* ordered Ga0.5Al0.5Bi(11-20) (R3m, no. 160), 11.2 Å film: PBEsol ionisation energy 4.20 eV
* SrMgPdSi2(100) (I-4m2, no. 119), 6.3 Å film: r2SCAN+rVV10 theoretical band gap 0.00 eV
* Na4BaAs2 (R-3m), (10-11) surface, 12.8 Å film: HSEsol ionisation energy 2.25 eV
* NaTl2BiI6 (R3, no. 146), substitutional lead on the thallium site (site 1 of 2), 25% Pb: AM05 M_tot per cell 1 μB, max. atomic spin moment ms 0.399 μB
* Ti2Ni (I4/mcm, no. 140): PBEsol density of states within about 0.2 eV of the Fermi energy 1.513 states/eV per atom
* SnGe13C2 (Cm), As substituting for Ge (site 1 of 13), 1 in 39: HSE06 density of states within about 0.4 eV of the Fermi energy 0.145 states/eV per atom
* IrRh8 (I4/mmm), (001) surface, 3.8 Å film: r2SCAN+D3(BJ)+SOC vacuum work function 5.23 eV
* GdNiO3 (R-3c, no. 167): TM spin polarization near the Fermi level 17.20 %, max. atomic spin moment ms 6.759 μB
* Mg2SnSiAs4 (I-4, no. 82): HSE06 theoretical band gap 1.83 eV
* TiPtSO3 (Cm): HSE06 density of states within about 0.4 eV of the Fermi energy 0.139 states/eV per atom
* keatite (SiO2) (P43212), As substituting for Si (site 1 of 2), 1 in 12: SCAN (remark: doubtful: it includes the strain energy of another functional's geometry) substitutional energy 6.94 eV
* MnCo5Ga4 (P4/mmm), (101) surface, 11.1 Å film: r2SCAN (remark: doubtful) density of states within about 0.2 eV of the Fermi energy 0.392 states/eV per atom, spin polarization near the Fermi level 6.01 %, max. atomic spin moment ms 3.769 μB
* Sc2HfPt9 (P4/mmm), neutral Sc vacancy, 24-atom cell, from the pure elements: LDA (remark: doubtful: it includes the strain energy of another functional's geometry) ΔEf 6.46 eV
* Au2Ag8In (C2/m, no. 12): PBEsol B0 123 GPa
* ScMo2Al4 (I4/mmm), (101) surface, 8.2 Å film: PBEsol surface energy per unit area 1.94 J m-2
* L10 TaIr(110), 8.1 Å film: PBEsol surface energy per unit area 3.28 J m-2
* scheelite RbReO4(001), 16.2 Å film: AM05 surface energy per unit area 0.12 J m-2
* Cd2Hg2SeTe3 (Pmm2), neutral Te vacancy (site 1 of 2), 32-atom cell, from the pure elements: HSE06 ΔEf 1.97 eV
* Sn2MnTe4(100) (C2/m, no. 12), 13.5 Å film: r2SCAN vacuum work function 4.64 eV
* ordered AlAs0.8Sb0.2 (Cm, no. 8), substitutional silicon on the arsenic site (site 2 of 4), 1 in 20: PBEsol theoretical widest DOS gap near the Fermi level EF 0.922 eV, theoretical HOMO-LUMO gap 0.000 eV
* LaHCl2 (Cmcm, no. 63): HSE06+D3 unit-cell parameter a 4.028 Å, unit-cell parameter c 13.17 Å, D_calc 3.783 g/cc, avg. NN distance rNN 2.623 Å, H–neighbour distance averaged over the 3 closest atoms 2.326 Å
* MnPt5(100) (Cmmm, no. 65), 7.7 Å film: MGGAC density of states within about 0.2 eV of the Fermi energy 0.868 states/eV per atom, spin polarization near the Fermi level 9.88 %, max. atomic spin moment ms 4.329 μB
* HfTaC2 (R-3m, no. 166), substitutional tungsten on the tantalum site, 1 in 7: LDA density of states within about 0.4 eV of the Fermi energy 0.286 states/eV per atom
* NiAu4Zn3(110) (P4/mmm, no. 123), 6.6 Å film: SOGGA (remark: doubtful: it includes the strain energy of another functional's geometry) surface energy per unit area 1.22 J m-2
* ordered GeS0.25Se0.75 (Pm, no. 6): rev-vdW-DF2 theoretical widest DOS gap near the Fermi level EF 0.927 eV, theoretical HOMO-LUMO gap 0.927 eV; vs expt.: GeS0.25Se0.75 (alloy, Pnma): band gap 1.27 eV (nanostructure, diffuse reflectance)
* BaRh2Sb(10-10) (R-3m, no. 166), 5.2 Å film: HSE06 vacuum work function 2.63 eV
* YPt2Cu (P4/mmm, no. 123), neutral platinum vacancy, 32-atom cell, from the pure elements: r2SCAN ΔEf 2.09 eV
* RbZnI3 (C2/m): SevenNet-0+D3(BJ) (machine-learned potential) V/N 40.3 A^3/atom
* Ba2NiTe4O10Cl2 (P-1, no. 2), neutral chlorine vacancy, 38-atom cell: DSH theoretical HOMO-LUMO gap 2.014 eV, M_tot per cell 3 μB, max. atomic spin moment ms 1.822 μB
* TaFe4Al3 (P4/mmm, no. 123): PBEsol formation energy from the elements -0.36 eV atom⁻¹
* IrNiCuAl, slab cut parallel to the (110) plane, about 8 Å thick, with Pt for the outermost Al: PBEsol avg. NN distance rNN 2.471 Å, vertical distance between the top and bottom atoms 6.980 Å, shortest interatomic distance between a substituted site and the remainder of the film 2.506 Å
* LuPtAl (Pnma, no. 62), neutral carbon in an interstitial position, 24-atom cell: HSE03 density of states within about 0.4 eV of the Fermi energy 0.375 states/eV per atom